First-principles data

Crystal	Symmetry	Case	experiment	Theory	Calculated minimum direct energy gap [eV]
strontium hafnium tin oxide (Sr₃Hf₂SnO₉)	P4/mmm, #123	at 7.5 GPa	-	r2SCAN	4.596
As₂Mg₄O₉	P3̄, #147	at 6 GPa	-	PBE	1.732
S	P3121	+0.75% biaxial strain in the (0001) plane	-	HSE06@PBE	3.203
fluorite CdF2	Fm-3m	+2.4% biaxial strain in the (111) plane, other dimensions held	unstrained CdF2 (Fm-3m): smallest direct gap = 8.4 eV	PBE	3.256
strontium titanium oxide (SrTiO₃)	Amm2, #38	+2% biaxial strain in the (010) plane	unstrained SrTiO3 (cubic perovskite, Pm-3m): smallest direct gap = 3.75 eV	GW (G0W0 from PBEsol)	4.260
GeO₆Si₂	C2, #5	-	-	PBE0	7.453
Al₃AsP₂	P3m1, #156	-2.4% biaxial strain in the (0001) plane	-	HSE06@PBE	3.137
ordered In₀.₂₅Ga₀.₇₅Se₀.₆₂₅S₀.₃₇₅	P3m1, #156	-1.5% biaxial strain in the (0001) plane	-	r2SCAN+D3(BJ)	1.435
FO₂Ta	P4/mmm, #123	-	FO2Ta (perovskite-type with empty A site, Pm-3m): band gap = 4.1 eV (powder, diffuse reflectance)	mBJ	4.090
BiS₃Sb	-	free-standing 2D crystal, on the lattice of BiSbSe3	-	HSE06@PBE	1.750
tetragonal KNbO₃	-	+1.6% uniaxial strain along [100]	-	HSE06	3.708
GeMgN₂	P3m1, #156	on the lattice of MgSiN2	GeMgN2 (Pna21): band gap = 4.28 eV (film, optical transmittance)	mBJ	1.843